Task: estimate the r²SCAN+rVV10 result for AgBI4 (space group Aea2).
Answer: ΔHf -0.10 eV atom⁻¹

Q: What does r²SCAN+rVV10 give for Cd13Sb10 (space group P-1)?
A: The ΔHf is -0.06 eV atom⁻¹.

Task: estimate the r²SCAN result for tetragonal IrO7Sr3Ti (space group I4mm, #107).
Answer: ΔHf -2.70 eV atom⁻¹

Experiment gives InTe (I4/mcm) a formation enthalpy of -17.2 kcal/mol (298 K).
Q: What does r²SCAN give for CsCl-type indium monotelluride?
A: The ΔHf is -0.10 eV atom⁻¹.

Q: What does r²SCANh give for rhombohedral F17Pb4Y3 (space group R-3, #148)?
A: The ΔHf is -3.57 eV atom⁻¹.

Task: estimate the r²SCAN result for rhombohedral NaPt2Se3 (space group R-3m, #166).
Answer: ΔHf -0.67 eV atom⁻¹

Q: What does r²SCAN give for Mg2SnF6 (space group P-31m)?
A: The ΔHf is -3.29 eV atom⁻¹.

Q: What does r²SCAN give for cubic Ga12PtSc4 (space group Im-3m, #229)?
A: The ΔHf is -0.58 eV atom⁻¹.

Q: What does r²SCAN give for hexagonal Co3SiV2 (space group P63/mmc, #194)?
A: The ΔHf is -0.29 eV atom⁻¹.

Q: What does rev-vdW-DF2 give for monoclinic AgCl4Cu (space group P21/c, #14)?
A: The ΔHf is -0.53 eV atom⁻¹.

Q: What does r²SCAN give for trigonal C2KPtRb (space group P-3m1, #164)?
A: The ΔHf is -0.16 eV atom⁻¹.

Task: estimate the r²SCAN result for orthorhombic BCuZr (space group Cmcm, #63).
Answer: ΔHf -0.58 eV atom⁻¹

As measured, Al2Se3 (Cc) has a formation enthalpy of -569 kJ/mol (298 K, thermochemical tables).
Q: What does HSEsol give for hexagonal aluminium selenide (space group P61, #169)?
A: The ΔHf is -0.98 eV atom⁻¹.

Task: estimate the GGA-PBE result for rhombohedral Cs5CuSe3 (space group R3m, #160).
Answer: ΔHf -0.94 eV atom⁻¹

Task: estimate the r²SCAN result for trigonal Cu6NaRbS4 (space group P-3m1, #164).
Answer: ΔHf -0.55 eV atom⁻¹

Q: What does r²SCAN give for monoclinic Cr2F6V (space group P21/c, #14)?
A: The ΔHf is -2.79 eV atom⁻¹.

Task: estimate the r²SCAN result for tetragonal LaNa5O24P8 (space group P422, #89).
Answer: ΔHf -2.51 eV atom⁻¹

When CrO3 (Ama2) is measured, the formation enthalpy is -595 kJ/mol (298 K).
Task: estimate the r²SCAN+U result for orthorhombic chromium(VI) oxide (space group Ama2, #40).
Answer: ΔHf -1.49 eV atom⁻¹

Q: What does r²SCAN give for rhombohedral C5GdTa2V2 (space group R-3m, #166)?
A: The ΔHf is -0.50 eV atom⁻¹.

Task: estimate the r²SCAN result for Rb2Be2O3 (space group P21/c).
Answer: ΔHf -2.24 eV atom⁻¹

Task: estimate the r²SCAN result for orthorhombic NaNb2O4 (space group Pmm2, #25) (no spin).
Answer: ΔHf -2.56 eV atom⁻¹

Task: estimate the r²SCAN result for HfSiSe (space group P4/nmm).
Answer: ΔHf -1.10 eV atom⁻¹

Task: estimate the r²SCAN result for tetragonal NiSi2Zr6 (space group I4/m, #87).
Answer: ΔHf -0.61 eV atom⁻¹

Q: What does HSE give for tetragonal CuLiMn2P2 (space group P-4m2, #115)?
A: The ΔHf is -0.59 eV atom⁻¹.